Calculated properties

monoclinic Y2FeC2 (yttrium iron carbide) (space group C2/m), +1.5% biaxial strain in the (001) plane by PBEsol => magnetic moment 0.14 μB/atom
C2H10N2O5 (space group P21212) by r²SCAN+D3(BJ) => lowest Γ-point phonon frequency excluding acoustic modes (imaginary reported as negative) 68.40 1/cm
tetragonal CaMnO2 (calcium manganese oxide) (space group P4/mmm), spins up-down-up-down by WC => D(E) averaged from about 0.4 eV below to about 0.4 eV above EF 0.258 states/eV per atom, maximum spin magnetic moment on a single atom 2.641 μ_B, energy relative to the ferromagnetically initialized state -45.74 meV per Mn atom
rhombohedral ordered In0.4Al0.6P (space group R3m), -1% biaxial strain in the (0001) plane by TPSS => electron effective mass m* 0.34 m0
monoclinic PbZrSn2O7 (lead zirconium tin oxide) (space group P21/m) by r2SCAN => mh* (harmonic average over directions) 1.895 m0
WHfO4 (space group P4/nbm) by CHGNet 0.3.0 (machine-learned potential) => mean atomic volume 11.2 A^3/atom
monoclinic ZrHfAg2Y2S8 (space group C2/m) by SCAN+rVV10 => mean atomic volume 23.1 A^3/atom
triclinic C6H16O4P2 (space group P-1), at 4 GPa by rVV10 => electron effective mass m* 0.99 m0
β-cristobalite silicon dioxide (space group I-42d), +6.75% shear strain between [100] and [001] by GLLB-SC => calculated minimum direct band gap 10.11 eV; vs expt.: unstrained SiO2 (P42/mnm): optical gap = 8.75 eV (single crystal, 290 K, optical absorption threshold)
tetragonal LaNi9Si2 (lanthanum nickel silicide) (space group I41/amd) by PBE => maximum spin magnetic moment on a single atom 0.000 μ_B
tetragonal ScMn2P2 (scandium manganese phosphide) (space group I4/mmm) by BLYP => formation energy -0.76 eV/atom
orthorhombic intermetallic TiMo6 (space group Fmmm) by EAM (force field) => Voigt–Reuss–Hill shear modulus 105.3 GPa, Hill-averaged Young's modulus 274.1 GPa, Poisson's ratio (Hill) 0.301, isotropic aggregate VP 6.301 km/s, transverse acoustic velocity vT in polycrystalline form 3.361 km/s, ΘD (elastic) 444.9 K
Hf2PtSi2 (space group C2/m), on the lattice of Hf2NiSi2 by PBEsol => bulk elastic modulus 230 GPa
cubic Ti7Te (titanium telluride) (space group Fm-3m) by LDA => D(E) averaged from about 0.2 eV below to about 0.2 eV above EF 1.393 states/eV per atom
orthorhombic intermetallic Ti3Rh2Cu2Al (space group Pmm2), +2.4% biaxial strain in the (001) plane by r2SCAN => d_max from Ti to its first coordination shell 3.171 Å, lattice strain perpendicular to the (001) planes -3.495 %
FeIrAs (space group P-62m), on the lattice of FeCoAs by LDA => D(E) averaged from about 0.2 eV below to about 0.2 eV above EF 0.433 states/eV per atom, degree of spin polarisation around EF -68.64 %, maximum spin magnetic moment on a single atom 1.863 μ_B
rhombohedral Pb2Si5C4Ge3 (space group R3m), at 1 GPa by r2SCAN => mean atomic volume 17.0 A^3/atom
monoclinic C5H4N2O2 (space group P21/m), at 2 GPa by HSE06+D3(BJ) => lowest Γ-point phonon frequency excluding acoustic modes (imaginary reported as negative) 51.12 1/cm
B2 iron monosilicide, +1.5% biaxial strain in the (111) plane by PET-MAD-S 1.6 (machine-learned potential) => mean atomic volume 10.3 A^3/atom
orthorhombic Bi4Mg4Sr3BaS2 (space group Amm2) by HSE06 => calculated minimum direct band gap 0.606 eV
monoclinic SrZrFe4Ge4 (strontium zirconium iron germanide) (space group C2/m), spins ferromagnetic by LDA => magnetic moment 0.65 μB/atom
hexagonal SrAuAs (strontium gold arsenide) (space group P63/mmc) by PBEsol => bulk elastic modulus 64 GPa
NiAs-type AlAs (space group P63/mmc), -1% biaxial strain in the (0001) plane by r2SCAN => a-axis length 3.723 Å, lattice constant c 5.953 Å, density 4.735 g/cm³, average nearest-neighbor distance 2.615 Å, shortest As–neighbor distance in the first coordination shell 2.615 Å, d_max from As to its first coordination shell 2.615 Å; vs expt.: unstrained AlAs (cubic, F-43m): density = 3.76 g/cm³ (300 K)
rhombohedral Sc2TiLaO6 (scandium titanium lanthanum oxide) (space group R3) by MACE-MPA-0 (machine-learned potential) => Voigt–Reuss–Hill shear modulus 50.09 GPa, Hill-averaged Young's modulus 133.7 GPa, elastic modulus C11 221.1 GPa, elastic modulus C12 120.5 GPa, elastic modulus C13 93.03 GPa, elastic modulus C33 173.0 GPa